[PET-OMat-S (machine-learned potential)] ordered Ge0.625Si0.375 (P-4m2): formation energy = 0.0 eV per atom
[GGA-PBEsol] SrAuSn3 (I4mm): formation energy = -0.5 eV per atom
[GGA-PBEsol] Mg2EuAs2 (P-3m1): formation energy = -1.0 eV per atom
[vdW-DF-cx] Zr2CrMn2Fe (C2/m) (remark: doubtful: it includes the strain energy of another functional's geometry): formation energy = -0.1 eV per atom
[r2SCAN meta-GGA] Cs2CaI4 (I4/mmm): formation energy = -2.0 eV per atom
[DFT-LDA] ScTaN2O (Pmc21) (remark: doubtful: it includes the strain energy of another functional's geometry): formation energy = -2.2 eV per atom
[DFT-LDA] MoBr3 (R-3c) (remark: not the ground state; doubtful: a missing or small moment may come from starting with too little spin, or none): formation energy = -0.7 eV per atom [experimental value: MoBr3 (phase not stated): formation enthalpy = -284 kJ/mol (298 K)]
[TM] Ru3PtCu2Al6 (I4mm): formation energy = -0.6 eV per atom
[TM] AuIn2 (I4/mcm): formation energy = -0.2 eV per atom [experimental value: AuIn2 (Fm-3m): formation enthalpy = -18 kcal/mol (298.15 K)]
[r2SCAN+SOC] BeCuGaTe3 (Cm): formation energy = -0.4 eV per atom
[DFT-LDA] SiGe5 (Imm2): formation energy = 0.0 eV per atom
[HSE06 hybrid DFT] Ta2CuAl3 (R-3m) (remark: doubtful: it includes the strain energy of another functional's geometry): formation energy = -0.4 eV per atom
[MACE-MPA-0 (machine-learned potential)] La3SnC (I4mm) (remark: doubtful: it relaxed to a cell whose proportions differ from the given one's by over 8%): formation energy = -0.3 eV per atom
[PBEsol+D3(BJ)] Sr6As3ICl2 (C2/m) (remark: doubtful: it includes the strain energy of another functional's geometry): formation energy = -1.7 eV per atom
[GGA-PBEsol] MgAl2Se4 (Cccm): formation energy = -0.9 eV per atom
[mBEEF] vacancy-ordered double perovskite Cs2SnCl6 (Fm-3m): formation energy = -1.8 eV per atom
[r2SCAN+D3(BJ)-ATM] CaGe4O9 (C2) (remark: doubtful: it includes the strain energy of another functional's geometry): formation energy = -2.1 eV per atom
[optB88-vdW] CaCuGeSi2 (I4mm): formation energy = -0.2 eV per atom
[r2SCAN meta-GGA] Ba2Sr2Ti2Te7Se (P1): formation energy = -1.5 eV per atom
[r2SCAN+rVV10] Ta3AlB8 (P6/mmm): formation energy = -0.5 eV per atom
[GGA-PBEsol] La2CuSi (Pmmm): formation energy = -0.3 eV per atom
[r2SCAN meta-GGA] V3MoW (Cmcm): formation energy = -0.1 eV per atom
[PET-OMat-S (machine-learned potential)] Ag3As11 (Cm): formation energy = 0.0 eV per atom
[RPA@r2SCAN] orthorhombic KNbO3 (remark: doubtful: it includes the strain energy of another functional's geometry): formation energy = -2.7 eV per atom [experimental value: formation enthalpy = -1336 kJ/mol (orthorhombic perovskite, powder, 298 K, oxide melt solution calorimetry with thermochemical cycle)]